First-principles data

Compound, Space group, System, Functional, Remark, Result, observed
Ag9In2Bi, "P4/mmm, #123", "neutral point defect Vac_Ag (site 1 of 4), 24-atom simulation cell, with respect to the elemental phases", HSE06 hybrid DFT, doubtful: it includes the strain energy of another functional's geometry, energy of formation 0.62 eV, -
Fe4Co4Ni5, "I4/m, #87", -, HSE06 hybrid DFT, -, electronic DOS in a window of about ±0.4 eV centered on the Fermi energy 0.250 states/eV per atom; electron spin polarization in an energy window around E_F -16.04 %; maximum local spin moment 3.334 μB, -
CdZn4S2Se3, Imm2, "(100) surface, 3.9 Å film", DFT (PBEsol), -, E_vac − E_VBM 5.79 eV, -
ordered PbS0.5Se0.5, "Cm, #8", -, HSE06 hybrid DFT, -, theoretical largest gap near E_F 0.883 eV; theoretical E_gap (HOMO-LUMO) 0.883 eV, "PbS0.5Se0.5 (alloy, Fm-3m): band gap 0.33 eV (300 K)"
TaMo2S3Se3, "Cm, #8", "2D sheet, number of layers: 1", HSE06+D3(BJ), doubtful: it includes the strain energy of another functional's geometry, formation energy per atom -0.80 eV per atom, -
Mg2AgGaSe3S, Cm, -, DFT (PBEsol), -, electron band mass 0.15 m_0, -
ordered Ba0.5Sr0.5Au2(11-20) slab, "P6/mmm, #191", slab thickness = 9.5 Å, HSE06 hybrid DFT, -, electronic DOS in a window of about ±0.2 eV centered on the Fermi energy 0.339 states/eV per atom, -
m-lanthanum niobate, -, "point defect Au_Nb, sublattice concentration 1/4", HSE06 hybrid DFT, "doubtful: the cells may differ in a second way, such as a distortion that only some of them made, so their differences needn't come from the stated change", ΔE_sub 12.95 eV, -
ordered NbS0.5Se1.5, "P-6m2, #187", "neutral point defect Vac_Se (site 1 of 3), 36 atoms per supercell", HSE06+D3(BJ), -, electronic DOS in a window of about ±0.4 eV centered on the Fermi energy 0.579 states/eV per atom, -
HfZr3Co4Ni4In4, "P-43m, #215", -, SevenNet-l3i5 (machine-learned potential), -, S-wave velocity of the polycrystalline material 1.921 km/s; θ_D from the mean sound velocity 257.9 K, -
Cu3AgSb4, "Cm, #8", -, r2SCAN meta-GGA, -, theoretical electronic band gap 0.00 eV, -
CaFe2SiP, -, "(100) film, about 8 Å thick, with Ba for the outermost Ca", vdW-DF-cx, -, work function φ 2.74 eV, -
Ba8Pd3P, "R-3m, #166", "neutral point defect P_Pd, 24 atoms per supercell", r2SCAN meta-GGA, -, average outward displacement of the defect's nearest neighbors -0.023 Å; greatest distance moved by any host atom 0.066 Å, -
Pt4SSe5Te2, P3m1, "Cl substituting for Se (site 1 of 5), 1 in 15", HSE06 hybrid DFT, doubtful: it includes the strain energy of another functional's geometry, ΔE_sub 0.72 eV, -
anticotunnite magnesium silicide(010) slab, -, slab thickness = 8.3 Å, vdW-DF2, -, work function φ 3.97 eV, -
Ti2W(110) slab, "I4/mmm, #139", slab thickness = 13.5 Å, DFT (PBEsol), -, work function φ 4.64 eV, -